Computed values

| compound | symmetry | system | method | result | expt. |
|---|---|---|---|---|---|
| Mg2ScNbO6 | C2/m | - | PBEsol | ⟨ε_∞⟩ 4.933; zero-frequency electronic refractive index (directional average) 2.221 | - |
| CdY2ScC | P4/mmm | - | PET-MAD-S 1.6 (machine-learned potential) | average volume per atom 22 Å^3/atom | - |
| 1T-molybdenum(IV) telluride | - | - | HSE06 | computed energy gap 0.0 eV | MoTe2 (2H (alpha), P63/mmc): band gap = 0.96 eV (77 K, scanning tunneling spectroscopy) |
| ZnMoO4 | P2/c | -4.5% biaxial strain in the (100) plane | PET-OMat-S (machine-learned potential) | average volume per atom 11 Å^3/atom | unstrained ZnMoO4 (P-1): volume = 14.27 Å³/atom (diffraction) |